First-principles data

DFT-r2SCAN gives NbC (Cmcm) a density of states within about 0.2 eV of the Fermi level of 0.346 states/eV per atom and a mean Fermi velocity of 5.756 10⁵ m/s.
DFT-PBEsol predicts that YScZn₄ (C2/m) has a density of states within about 0.2 eV of the Fermi level of 0.699 states/eV per atom, a shear modulus (Hill average) of 35.52 GPa, a Young's modulus (Hill average) of 92.23 GPa, a Poisson's ratio (Hill average) of 0.298, a longitudinal speed of sound in a polycrystal of 4.456 km/s and a transverse speed of sound in a polycrystal of 2.389 km/s.
DFT-PBEsol predicts that Heusler HfPd₂Sn has a density of states within about 0.2 eV of the Fermi level of 0.402 states/eV per atom, a mean Fermi velocity of 5.278 10⁵ m/s, an elastic constant C11 of 162.4 GPa, an elastic constant C12 of 169.5 GPa and an elastic constant C44 of 71.27 GPa.
DFT-HSE06 predicts that Sr2N2Cl (C2/c) (-3% biaxial strain in the (001) plane) has a density of states within about 0.2 eV of the Fermi level of 0.114 states/eV per atom, an energy relative to the unstrained cell of 11.30 meV/atom and a mean in-plane stress, positive in tension of -3.357 GPa.
HISS predicts that MnCo₃ (R3̄m) (at the lattice parameters of RuCo₃) has a density of states within about 0.2 eV of the Fermi level of 0.107 states/eV per atom, a spin polarisation near the Fermi level of 99.95 % and a largest spin moment on one atom of 4.083 μB. Experiment gives unstrained Co0.75Mn0.25 (alloy, Fm-3m) an ordered moment of 0.6 μB (for Co, average moment).
DFT-r2SCAN gives Zr2CAs (R3m) a density of states within about 0.2 eV of the Fermi level of 0.543 states/eV per atom, a mean Fermi velocity of 3.714 10⁵ m/s, a Drude plasma energy (mean over directions) of 3.619 eV, a Drude plasma energy (in the basal plane) of 4.012 eV, a Drude plasma energy (along c) of 2.664 eV and a resistivity times mean free path, ρλ (mean over directions) of 15.43 10⁻¹⁶ Ω m².
SCAN predicts that BaGe₂ (R3̄m) (at the lattice parameters of SrGe₂) has a density of states within about 0.2 eV of the Fermi level of 0.175 states/eV per atom and a mean Fermi velocity of 4.101 10⁵ m/s.
r2SCAN+rVV10 gives YCo₂B₂ (Fddd) a density of states within about 0.2 eV of the Fermi level of 0.419 states/eV per atom.
BEEF-vdW gives V₂TaSn (Cmcm) (biaxially strained by -2.25% in the (001) plane) a density of states within about 0.2 eV of the Fermi level of 0.949 states/eV per atom, an energy relative to the unstrained cell of 16.39 meV/atom and a mean in-plane stress, positive in tension of -7.021 GPa.
DFT-HSE06 predicts that V₅S₄ (I4/m) has a density of states within about 0.2 eV of the Fermi level of 0.373 states/eV per atom.
HISS+SOC gives Sb₃AlN₃As (Pm) a density of states within about 0.2 eV of the Fermi level of 0.157 states/eV per atom.
optB88-vdW gives Hf2Ge (I4/mcm) (-1% uniaxial strain along [110]) a density of states within about 0.2 eV of the Fermi level of 0.367 states/eV per atom, an energy relative to the unstrained cell of 1.290 meV/atom and a uniaxial stress, positive in tension of -2.070 GPa.
DFT-HSE06 gives Pd2AgGa (I4/mmm) a density of states within about 0.2 eV of the Fermi level of 0.204 states/eV per atom and a mean Fermi velocity of 12.21 10⁵ m/s.
DFT-PBEsol predicts that RuNiMgGa (F-43m) (on the lattice of RuNiZnGa) has a density of states within about 0.2 eV of the Fermi level of 0.381 states/eV per atom, a mean Fermi velocity of 5.709 10⁵ m/s, a largest spin moment on one atom of 0.000 μB, a Drude plasma energy (mean over directions) of 5.347 eV and a resistivity times mean free path, ρλ (mean over directions) of 10.80 10⁻¹⁶ Ω m².
PBEsol+SOC gives PtB (P6₃/mmc) a density of states within about 0.2 eV of the Fermi level of 0.471 states/eV per atom.
rVV10 predicts that MnS₂ (R3̄m) (biaxially strained by +1.2% in the (0001) plane) has a density of states within about 0.2 eV of the Fermi level of 0.223 states/eV per atom, a mean Fermi velocity of 1.900 10⁵ m/s, a spin polarisation near the Fermi level of -25.14 %, a largest spin moment on one atom of 2.881 μB, an energy relative to the unstrained cell of 1.760 meV/atom and a mean in-plane stress, positive in tension of 1.302 GPa. Measurements on unstrained MnS2 (pyrite, Pa-3) find an ordered moment of 5 μB (for Mn).
DFT-HSE06 gives Ta2VCN2 (Cm) (on the lattice of Ta2NbCN2) a density of states within about 0.2 eV of the Fermi level of 0.511 states/eV per atom.
DFT-HSE06 gives Rh₂ZnB₂ (I4/mmm) a density of states within about 0.2 eV of the Fermi level of 0.156 states/eV per atom.
optPBE-vdW predicts that ordered In₀.₇₅Ga₀.₂₅ (Pm3̄m) has a density of states within about 0.2 eV of the Fermi level of 0.528 states/eV per atom, a mean Fermi velocity of 10.55 10⁵ m/s, a shear modulus (Hill average) of 4.45 GPa, a Young's modulus (Hill average) of 12.77 GPa, an elastic constant C11 of 35.36 GPa and an elastic constant C12 of 31.08 GPa.
SOGGA11 gives Zr₂As (I4/mmm) a density of states within about 0.2 eV of the Fermi level of 0.598 states/eV per atom.
rSCAN predicts that HfMnAu₄ (P4/mmm) (pressure: 16 GPa) has a density of states within about 0.2 eV of the Fermi level of 0.360 states/eV per atom, a spin polarisation near the Fermi level of 12.97 % and a largest spin moment on one atom of 4.078 μB.
DFT-PBEsol gives Cu₂La₂Sb₂N (I4/mmm) a density of states within about 0.2 eV of the Fermi level of 0.652 states/eV per atom, a shear modulus (Hill average) of 22.04 GPa, a Young's modulus (Hill average) of 59.23 GPa, an elastic constant C11 of 86.71 GPa, an elastic constant C12 of 79.73 GPa and an elastic constant C13 of 32.14 GPa.
DFT (LDA) predicts that Ge₃SSe₅ (P3m1) (at the lattice parameters of Sn₃SSe₅) has a density of states within about 0.2 eV of the Fermi level of 0.459 states/eV per atom.
DFT-r2SCAN predicts that ordered Mg₀.₅Zn₀.₅RuGa (P3̄m1) has a density of states within about 0.2 eV of the Fermi level of 0.429 states/eV per atom, a Drude plasma energy (mean over directions) of 4.599 eV, a Drude plasma energy (in the basal plane) of 5.285 eV, a Drude plasma energy (along c) of 2.756 eV, a resistivity times mean free path, ρλ (mean over directions) of 13.61 10⁻¹⁶ Ω m² and a resistivity times mean free path, ρλ (in the basal plane) of 10.55 10⁻¹⁶ Ω m².
DFT-PBEsol gives Ti₂HfRh₃ (P4/mmm) (at the lattice parameters of Ti₂NbRh₃) a density of states within about 0.2 eV of the Fermi level of 0.904 states/eV per atom, a Drude plasma energy (mean over directions) of 4.474 eV, a Drude plasma energy (in the basal plane) of 4.773 eV, a Drude plasma energy (along c) of 3.805 eV, a resistivity times mean free path, ρλ (mean over directions) of 9.828 10⁻¹⁶ Ω m² and a resistivity times mean free path, ρλ (in the basal plane) of 8.727 10⁻¹⁶ Ω m².
r2SCAN+SOC gives ordered Mo₀.₅W₀.₅N (P6̄m2) (at the lattice parameters of ZrWN₂) a density of states within about 0.2 eV of the Fermi level of 0.756 states/eV per atom and a mean Fermi velocity of 4.056 10⁵ m/s.
v2-sregTM predicts that W₂CrFe (Fm3̄m) has a density of states within about 0.2 eV of the Fermi level of 0.529 states/eV per atom, a spin polarisation near the Fermi level of 27.16 % and a largest spin moment on one atom of 1.763 μB.
DFT-HSE06 predicts that TaSi₂ (P4/nmm) has a density of states within about 0.2 eV of the Fermi level of 0.267 states/eV per atom.
DFT-PBEsol predicts that Hf₂V₃Cu (R3̄m) has a density of states within about 0.2 eV of the Fermi level of 1.084 states/eV per atom, a shear modulus (Hill average) of 69.18 GPa, a Young's modulus (Hill average) of 181.7 GPa, an elastic constant C11 of 239.9 GPa, an elastic constant C12 of 128.2 GPa and an elastic constant C13 of 107.0 GPa.
DFT (LDA) gives Ag5In (R32) a density of states within about 0.2 eV of the Fermi level of 0.278 states/eV per atom.
DFT-r2SCAN predicts that HfVN₂ (Pmmn) (remark: not the ground state; doubtful) has a density of states within about 0.2 eV of the Fermi level of 0.581 states/eV per atom.
DFT-PBEsol predicts that TiNbAl₆ (Cmmm) has a density of states within about 0.2 eV of the Fermi level of 0.318 states/eV per atom, a shear modulus (Hill average) of 102.5 GPa, a Young's modulus (Hill average) of 240.6 GPa, a Poisson's ratio (Hill average) of 0.173, a longitudinal speed of sound in a polycrystal of 8.032 km/s and a transverse speed of sound in a polycrystal of 5.051 km/s.